In6P3As2Sb (space group P-4m2), at 8 GPa | DFT-PBEsol | hole mass (harmonic mean over directions) 0.092 m_e
MgCd₃S₄ (space group Pm), on the lattice of MgZn3S4 | DFT-r2SCAN | mean distance to the nearest neighbour 2.387 Å | mean distance from the Cd site to its 4 nearest neighbours 2.458 Å
westerveldite (iron monoarsenide), -1.6% biaxial strain in the (001) plane | DFT-PBEsol (remark: doubtful) | density of states within about 0.2 eV of the Fermi level 0.314 states/eV per atom | energy relative to the unstrained cell 6.717 meV/atom
La₃NbO₇ (space group Cmcm), +2.4% uniaxial strain along [100] | DFT-r2SCAN | lattice constant a 11.45 Å | lattice constant b 7.480 Å | lattice constant c 7.710 Å | density 6.252 g/cm³ | mean distance to the nearest neighbour 2.163 Å | shortest distance from O to its first shell of neighbours 1.995 Å [expt.: La3NbO7 (Cmcm): a = 11.167, b = 7.629, c = 7.753 Å (diffraction, on the paper's own axes)]
Li₂TaNbO₆ (space group C2), +0.5% uniaxial strain along [010] | SevenNet-l3i5+D3(BJ) (machine-learned potential) | volume 12 Å³/atom
NbWN₂I₂ (space group Cm) | PBE+D3(BJ) | volume 18 Å³/atom
NbCoCu (space group Imma) | PET-OMat-S (machine-learned potential) | bulk modulus 179 GPa
Ti₂TaNbAl₁₂ (space group Pmmm), -1% uniaxial strain along [100] | SevenNet-l3i5 (machine-learned potential) | volume 16 Å³/atom
Mg3Zn3S5Se (space group P3m1) | DFT-PBEsol | formation energy -1.1 eV/atom
RbCl (space group Pm-3m), +1% biaxial strain in the (110) plane, other dimensions held | PBEsol+SOC | electron effective mass 0.36 m_e [expt.: unstrained RbCl (rock salt, Fm-3m): electron mass 1.04 m_e (polaron mass)]
Y₂Sc₂GaN₅ (space group Cm) | PET-OMat-S (machine-learned potential) | formation energy -1.4 eV/atom
HfPt3S8 (space group C2/m) | PBE+D3(BJ) | formation energy -0.7 eV/atom
vacancy-ordered double perovskite rubidium hexaiodopalladate(IV), -1.5% uniaxial strain along [111] | DFT-PBEsol | volume 37 Å³/atom [expt.: unstrained Rb2PdI6 (Fm-3m): volume 38.87 Å³/atom (diffraction)]
Li2SbNbO6 (space group R3) | revPBE | calculated smallest direct gap 3.077 eV
TiNbN₂ (space group P6̄m2), at 4 GPa | PET-OMAD-S (machine-learned potential) | lowest optical phonon at the zone centre (negative if imaginary) 206.6 cm⁻¹
TaSe₂ (tantalum(IV) selenide), two-dimensional structure | AM05 | formation energy -0.8 eV/atom
monoclinic tungsten diphosphide, +3% uniaxial strain along [010] | DFT-PBEsol | density of states within about 0.2 eV of the Fermi level 0.316 states/eV per atom | energy relative to the unstrained cell 11.03 meV/atom | uniaxial stress, positive in tension 7.875 GPa
Na₄Cr₄PAs₃ (space group Pmm2) | DFT-PBE | calculated band gap 0.0 eV
AgCuAs₂S₂ (space group Pmn2₁) | DFT-PBEsol | lattice constant a 3.809 Å | lattice constant b 11.69 Å | lattice constant c 5.594 Å | density 5.137 g/cm³ | mean distance to the nearest neighbour 2.301 Å | shortest distance from Ag to its first shell of neighbours 2.466 Å
ZrWTe₈ (space group P422), -1% biaxial strain in the (110) plane | DFT-PBEsol | strain normal to the (110) plane 0.507 %
Co2TiWO8 (space group Amm2), on the lattice of Co2ZrWO8 | DFT-PBEsol (remark: doubtful: the gap is so narrow that the bands may be crossed or inverted) | calculated band gap 0.1 eV
KO₃Br (space group R3m), -3% biaxial strain in the (0001) plane, other dimensions held | GLLB-SC | calculated band gap 5.8 eV
Nb₃V₂N₅ (space group R3̄m) | DFT-PBEsol | formation energy -1.2 eV/atom
TiBr₂ (titanium(II) bromide), two-dimensional structure | PBEsol+SOC | calculated smallest direct gap 0.380 eV
SnSiSSe₃ (space group P3m1) | rev-vdW-DF2 | hole mass (harmonic mean over directions) 0.482 m_e
PbMg3Se2Te2 (space group Cm) | MACE-MPA-0 (machine-learned potential) | shear modulus (Hill average) 10.84 GPa | Young's modulus (Hill average) 29.00 GPa | Poisson's ratio (Hill average) 0.337 | longitudinal speed of sound in a polycrystal 3.164 km/s | transverse speed of sound in a polycrystal 1.569 km/s | elastic Debye temperature 164.0 K
TlGaTe₂ (thallium gallium ditelluride), two-dimensional structure, -0.75% uniaxial strain in its plane, at right angles to a shortest lattice vector | HSE06@PBE (remark: doubtful) | ionization potential 5.0 eV
NaTaN₂ (space group R3̄m), on the lattice of CuTaN2 | DFT-PBE | hole mass (harmonic mean over directions) 0.876 m_e
CoNiSn₈ (space group C222) | vdW-DF-cx | formation energy -0.1 eV/atom
Zn7S4Se3 (space group R3m), -0.75% biaxial strain in the (0001) plane | PET-OMat-S (machine-learned potential) | energy relative to the unstrained cell 1.003 meV/atom | mean in-plane stress, positive in tension -1.007 GPa
Mg₂ZnCdO₄ (space group P4̄m2), +2% uniaxial strain along [110], other dimensions held | DFT-PBEsol | energy relative to the unstrained cell 2.109 meV/atom | uniaxial stress, positive in tension 2.915 GPa
BiSbSeTe2, sheet | HSE06@PBE | calculated band gap 1.3 eV